Crystal & Symmetry & Case & Theory & Remark & Result & experimental value \\
\hline
silver tetrafluoroaurate & Pmmm & 1 + 1 superlattice & r²SCAN+D3(BJ) & doubtful & b-axis lattice constant 4.612 Å; c 5.573 Å & - \\
CaCu$_{2}$O$_{3}$ & Pmmn & - & r2SCAN meta-GGA & doubtful & b-axis lattice constant 10.21 Å & b = 4.077, c = 3.46 Å (orthorhombic buckled two-leg ladder, 10 K, neutron powder diffraction, on the paper's own axes) \\